Computed values

In1 La3 Si1 Te7 (space group #173) / DFT-r2SCAN / total magnetic moment per atom: 0.00 Bohr magnetons per atom
La1 Nb3 O12 Sr3 Ti1(10$\bar{1}$0) slab (space group #166) / DFT-r2SCAN / surface energy σ: 1.34 J/m²
anhydrous lithium hydroxide (LiOH) (space group #129) / r²SCAN+rVV10 / bulk modulus B$_0$: 26 GPa [experiment: bulk modulus 11.4 GPa (neutron powder diffraction)]
WGe2 (space group P6222) / DFT-r2SCAN / bulk modulus B$_0$: 189 GPa